At the GFN1-xTB (tight binding) level, GaInP2 (P3m1) shows an average volume per atom of 24.1 A^3/atom. At the PET-OMat-S+D3(BJ) (machine-learned potential) level, 3R-S2W (-2.25% biaxial strain in the (0001) plane) shows an average volume per atom of 17.0 A^3/atom. When unstrained S2W (R3m) is measured, the volume is 17.74 Å³/atom (diffraction). At the PET-OMAD-S (machine-learned potential) level, MgAg2Cd (Fm-3m) shows an average volume per atom of 17.8 A^3/atom. Experimentally, MgAg2Cd (Fm-3m) has a volume of 18.29 Å³/atom (diffraction). At the DFT (PBEsol) level, AlGaInSb3 (Imm2) shows a longest Ga bond length in the first coordination shell of 2.674 angstrom.